Simulation summary

r2SCAN gives MnCoSi4 [No. 12] a volume per atom of 12 Å^3/atom.
r2SCAN gives YRe2AlC [No. 63] a volume per atom of 16 Å^3/atom.
HSEsol predicts that Rb4LiSn8TeBr3Cl16 [No. 1] has a volume per atom of 30 Å^3/atom.
r²SCAN+D4 predicts that pilsenite (Bi4Te3) has a volume per atom of 35 Å^3/atom. Experimentally, it has a volume of 34.22 Å³/atom (diffraction).
r2SCAN gives Sc6O5N [No. 47] a volume per atom of 11 Å^3/atom.
BEEF-vdW predicts that Ga2BiSb2 [No. 36] has a volume per atom of 33 Å^3/atom.
r2SCAN gives Sc2AsSe [No. 123] a volume per atom of 20 Å^3/atom.
r²SCAN+rVV10 gives Pd4Cu3H3 [I4mm] a volume per atom of 10 Å^3/atom.
HSE06+D3 gives SOF2 [Pmn21] a volume per atom of 17 Å^3/atom.
r2SCAN gives ScC [No. 15] a volume per atom of 13 Å^3/atom.
r2SCAN predicts that CaB2O4 [No. 4] has a volume per atom of 9 Å^3/atom. Experiment gives CaB2O4 (Pccn) a volume of 10.35 Å³/atom (diffraction).
r²SCAN+rVV10 gives K3LiMg2Ge2O8 [Pca21] a volume per atom of 14 Å^3/atom.
r2SCAN predicts that Sc7Se6S [No. 148] has a volume per atom of 20 Å^3/atom.
r2SCAN predicts that FeN [No. 216] has a volume per atom of 11 Å^3/atom. Experimentally, it has a volume of 9.99 Å³/atom (diffraction).
r²SCAN0 predicts that K2Hf3O6(O2) [No. 59] has a volume per atom of 17 Å^3/atom.
r2SCAN predicts that Ba2PbInTi2Nb2O12 [No. 115] has a volume per atom of 13 Å^3/atom.
r2SCAN predicts that Ca4C [No. 221] has a volume per atom of 30 Å^3/atom.
r²SCAN+rVV10 gives Ge2SeS [No. 31] a volume per atom of 22 Å^3/atom.
r2SCAN gives GaAl4N5 [No. 156] a volume per atom of 11 Å^3/atom.
r²SCAN+rVV10 gives InSb2S4Cl [No. 12] a volume per atom of 24 Å^3/atom. As measured, it has a volume of 24.32 Å³/atom (293 K, diffraction).
r2SCAN predicts that MgMnSe2 [No. 115] has a volume per atom of 26 Å^3/atom.
r2SCAN predicts that MnPo7O16 [No. 5] has a volume per atom of 14 Å^3/atom.
LDA gives LaSiO [No. 166] a volume per atom of 19 Å^3/atom.
r²SCAN+rVV10 gives BaPr2Se3 [No. 164] a volume per atom of 30 Å^3/atom.